Computed values

According to hybrid DFT (HSE06), Sr2SnS5 in P21212 has a calculated lowest direct bandgap of 1.99 eV, a density of 3.96 g/cm3 and a signed distance to the hull of all other phases (positive above) of 23 meV atom⁻¹. Experiment gives Sr2SnS5 (orthorhombic) a density of 4 g/cm³ (X-ray density).
At the hybrid DFT (HSE06) level, orthorhombic S₃Sb₄Se₃ in Pmc2₁, no. 26 shows a calculated lowest direct bandgap of 1.60 eV. Experiment gives S3Sb4Se3 (alloy, Pnma) a band gap of 1.33 eV (nanostructure, optical absorption).
According to hybrid DFT (HSE06), Al2TeSe2 in I41md has a calculated lowest direct bandgap of 3.45 eV.
According to hybrid DFT (HSE06), cubic Cr₂O₄Zn in Fd-3m, no. 227 has a calculated lowest direct bandgap of 4.59 eV, a density of 5.38 g/cm3 and a signed distance to the hull of all other phases (positive above) of -85 meV atom⁻¹. In the lab, it shows a density of 5.29 g/cm³ (298 K).
According to hybrid DFT (HSE06), monoclinic LiO₆OsPr₂ in P2₁/c, no. 14 (remark: 4f levels left out) has a calculated lowest direct bandgap of 2.42 eV.
According to hybrid DFT (HSE06), monoclinic HgO₄W in C2/c, no. 15 has a calculated lowest direct bandgap of 4.08 eV.
According to hybrid DFT (HSE06), rhombohedral I₆KLi₂Y in R3, no. 146 has a calculated lowest direct bandgap of 4.41 eV.
According to hybrid DFT (HSE06), chalcopyrite MgSiAs2 in I-42d has a calculated lowest direct bandgap of 1.81 eV and a calculated band gap with SOC of 1.76 eV. Measurements on it find a band gap of 1.83 eV.
At the hybrid DFT (HSE06) level, thortveitite (O₇Sc₂Si₂) shows a calculated lowest direct bandgap of 6.58 eV.
At the hybrid DFT (HSE06) level, monoclinic Ba₂CaI₆ in P2₁/c, no. 14 shows a calculated lowest direct bandgap of 4.78 eV.
According to hybrid DFT (HSE06), rhombohedral InKO₂ in R-3m, no. 166 has a calculated lowest direct bandgap of 3.95 eV.
According to hybrid DFT (HSE06), cubic Cd₃HgTe₄ in P-43m, no. 215 has a calculated lowest direct bandgap of 1.12 eV. In experiments on Cd0.75Hg0.25Te (alloy, F-43m), the optical gap is 1.15 eV (film, electrodeposited as x = 0.72, annealed at 300 C with Hg loss, optical absorption).
At the HSE06+D3 level, tetragonal InLiTe₂ in I-42d, no. 122 shows a calculated lowest direct bandgap of 2.47 eV, a calculated band gap with SOC of 2.16 eV, a density of 5.08 g/cm3 and a signed distance to the hull of all other phases (positive above) of -23 meV atom⁻¹. As measured, it has a band gap of 1.46 eV (chalcopyrite) and a density of 4.87 g/cm³ (tetragonal).
At the hybrid DFT (HSE06) level, tetragonal KLiS in P4/nmm, no. 129 shows a calculated lowest direct bandgap of 4.30 eV.
At the hybrid DFT (HSE06) level, KGe2N3 in Cmc21 shows a calculated lowest direct bandgap of 3.29 eV and a calculated band gap with SOC of 3.29 eV.
At the hybrid DFT (HSE06) level, orthorhombic perovskite GaHoO₃ (remark: 4f levels left out) shows a calculated lowest direct bandgap of 5.81 eV.
At the hybrid DFT (HSE06) level, orthorhombic FeNiO₅P in Pnma, no. 62 shows a calculated lowest direct bandgap of 3.56 eV.
At the hybrid DFT (HSE06) level, Rb2NaGaF6 in Fm-3m shows a calculated lowest direct bandgap of 8.67 eV.
At the r2SCAN+U level, rhombohedral CrF₆In₃ in R-3, no. 148 shows a calculated lowest direct bandgap of 1.52 eV.
At the hybrid DFT (HSE06) level, triclinic Au₂ClI₃ in P-1, no. 2 shows a calculated lowest direct bandgap of 0.91 eV.
At the hybrid DFT (HSE06) level, rock-salt BaTe shows a calculated lowest direct bandgap of 2.71 eV and a calculated band gap with SOC of 2.01 eV.
At the r2SCAN+U level, Cu3MgV4O14 in P1 shows a calculated lowest direct bandgap of 1.43 eV.
At the hybrid DFT (HSE06) level, monoclinic In₂O₇Si₂ in C2/m, no. 12 shows a calculated lowest direct bandgap of 4.82 eV, a density of 5.01 g/cm3 and a signed distance to the hull of all other phases (positive above) of -12 meV atom⁻¹. In experiments on it, the density is 5112 kg/m³.
At the hybrid DFT (HSE06) level, monoclinic Cu₂GeHgS₂Se₂ in C2, no. 5 shows a calculated lowest direct bandgap of 0.79 eV and a calculated band gap with SOC of 0.77 eV.